compound, symmetry, theory, remark, mean atomic volume [A^3/atom], measured
CoNi3Ag2Al6, I4mm, MACE-MPA-0 (machine-learned potential), -, 13.3, -
YCuMoWO8, P1, vdW-DF-cx, -, 12.6, -
In3Ga2PAs4, Cm, hybrid DFT (HSE06), -, 25.6, -
HfCr3Zn2N2, Cm, DFT-PBEsol, -, 11.9, -
Ta4Nb2V, P21/m, PET-OMat-S (machine-learned potential), -, 17.7, -
PdNiAuIn2, P3m1, DFT-PBEsol, -, 17.9, -
KRbSnI6, Pc, MACE-MPA-0 (machine-learned potential), -, 45.6, -
In3GaPAs3, P3m1, DFT (r2SCAN), -, 26.4, -
Pb4SnS3Se2, Cm, DFT-PBEsol, -, 26.4, -
Hf2PtSe4TeS, Cm, DFT (LDA), -, 22.6, -
Ag3CuIn3, P63/mmc, DFT (r2SCAN), -, 19.7, -
AlSiTe, C2/m, DFT (LDA), -, 26.1, -
Li2TeI6, R-3, r2SCAN+D3(BJ), -, 35.0, -
Zr2NbSe6, C2/m, r2SCAN+D3(BJ), -, 24.8, -
Pd3Ni7, C2/m, SevenNet-0 (machine-learned potential), -, 12.3, -
Ag8In, I4/mmm, PET-OMat-S (machine-learned potential), -, 18.3, -
CaV2O6, C2/c, PET-OMAD-S+D3(BJ) (machine-learned potential), -, 15.4, -
AgAuAl2, P-1, PET-OMat-S (machine-learned potential), -, 17.3, -
Zn5CdS2SeTe3, Cm, PET-OMat-S (machine-learned potential), -, 26.3, -
Sc5Ni, P-1, DFT-PBEsol, -, 20.8, -
NaGaSe2, I-42d, SOGGA, -, 25.6, -
V, Fd-3m, EAM (force field), -, 14.4, V (Im-3m): volume = 13.72 Å³/atom (diffraction)
Ca2HfThBr12, Pmm2, SevenNet-0+D3(BJ) (machine-learned potential), -, 28.4, -
WTiO4, P21, r2SCAN+rVV10, -, 9.8, -
Sc3Ir2Ni, P4/mmm, DFT-PBEsol, -, 16.0, -
K2VBr6, Fm-3m, r2SCAN+D3(BJ)-ATM, -, 29.6, -
Mg2NbAs3, Cmc21, DFT-PBEsol, -, 23.1, -
Cs2PoI6, Fm-3m, DFT (r2SCAN), -, 48.0, volume = 45.52 Å³/atom (diffraction)
RuIr2Co, I4/mmm, DFT-PBEsol, -, 12.9, -
Cd2Sn2PSb3, C2, PET-OMAD-S (machine-learned potential), -, 31.6, -
ZrNi2Si2, P4/nmm, DFT-PBEsol, -, 13.4, ZrNi2Si2 (I4/mmm): volume = 13.61 Å³/atom (diffraction)
InGaSSe, Pmn21, DFT (r2SCAN), doubtful: it relaxed to a cell whose proportions differ from the given one's by over 8%, 25.0, -